cubic uranium trisilicide (USi3) (Pm-3m, #221)
functional: r2SCAN-L
spin moment of U: 0.00 μB

tetragonal URu2Si2 (I4/mmm, #139)
functional: RPBE
spin moment of U: 1.91 μB
experiment: ordered moment 0.03 μB (for U, approximate saturation moment)

fluorite uranium(IV) oxide
functional: r2SCAN+D4
spin moment of U: 1.66 μB
experiment: ordered moment 1.8 μB (for U, neutron diffraction)

tetragonal triuranium silicide (U3Si) (I4/mcm, #140)
functional: r2SCAN+D4
spin moment of U: 0.52 μB

L12 uranium trialuminide
functional: LAK
spin moment of U: 2.39 μB

rock-salt uranium(II) oxide
functional: rev-vdW-DF2
spin moment of U: 1.52 μB

UN (Fm-3m)
functional: RPBE
spin moment of U: 1.15 μB
experiment: ordered moment 0.75 μB (rocksalt, for U, neutron diffraction)

USi2 (I41/amd)
functional: PBE+D3
spin moment of U: 1.51 μB

tetragonal uranium diarsenide (UAs2) (P4/nmm, #129)
functional: vdW-DF3-opt2
spin moment of U: 1.47 μB
experiment: ordered moment 1.61 μB (for U)

hexagonal uranium diboride (UB2) (P6/mmm, #191)
functional: HSE06+D3
spin moment of U: 1.01 μB